Calculated properties

Crystal, Symmetry, System, Theory, Result, observed
CsCl-type GaRu, -, (001) plane strained biaxially by -0.75%, TM, V/N 13 Å^3/atom, unstrained GaRu (Pm-3m): volume 13.64 Å³/atom (diffraction)
Fe3B2, P4/mbm, -, GGA-PBEsol, stiffness matrix element C13 203.1 GPa; stiffness matrix element C33 337.2 GPa; stiffness matrix element C44 201.3 GPa; highest spin moment of any atom 1.826 μ_B; magneto-crystalline anisotropy energy per atom (positive values indicate an easy axis) -0.020 meV atom⁻¹; magneto-crystalline anisotropy energy (MAE) per volume (positive values favour an easy axis) -0.392 MJ/m³, -